- NiBi2O6 (Pnnm), neutral Ni vacancy, 36-atom cell, from the pure elements: HSE (remark: doubtful: it includes the strain energy of another functional's geometry) energy of formation 5.54 eV
- In3Ga2AlAs6 (P1), Si substituting for As (site 1 of 3), 1 in 18: DFT-LDA (remark: doubtful: it includes the strain energy of another functional's geometry) energy of substitution 1.35 eV
- O2Si (P1, triclinic), neutral V_O (site 2 of 8), supercell size: 24 atoms, chemical potential limit: O-rich: WC (remark: doubtful: it includes the strain energy of another functional's geometry) energy of formation 5.54 eV
- Ta3Mo4 (R-3m), (0001) surface, 19.5 Å film: r²SCAN surface energy 3.68 J m⁻²
- CdNa2S4Sn (1 0 0) surface (I-4, tetragonal), 12.9 Å thick film: sX-LDA calculated minimum direct band gap 2.466 eV
- ordered PuSb0.5P0.5 (P4/mmm, tetragonal): HSE12s magnetic moment 2.49 Bohr magnetons per atom
- ordered SnS1.5Te0.5, neutral V_S (site 1 of 2) in a sheet, vs. pure elements, 36 atoms/cell: r²SCAN+SOC (remark: doubtful: it includes the strain energy of another functional's geometry) energy of formation 1.62 eV
- SrHf3As4 (P63/mmc), neutral As vacancy (next to 3 Hf and 3 Sr), 48-atom cell: GGA-PBEsol mean density of states in a window of roughly ±0.4 eV centred on E_F 0.375 states/eV per atom
- CoIr3P4Sb4 (P1, triclinic): HSE formation energy from the elements -0.62 eV atom⁻¹
- Mn2Cr3GaS8 (R-3m), neutral Cr-on-S antisite (next to 2 Cr, 1 Ga and 1 Mn), 28-atom cell: GGA-PBEsol calculated energy separation between the highest filled and lowest empty states 0.000 eV
- rhombohedral BiFeO3 (R3c): TASK maximum atom-resolved spin moment 4.127 μB [experiment: ordered moment = 4.11 μB (rhombohedrally distorted perovskite, single crystal, for Fe)]
- ZrNiAl (P-62m), Sc substituting for Zr, 1 in 9: GGA-PBEsol mean density of states in a window of roughly ±0.4 eV centred on E_F 0.571 states/eV per atom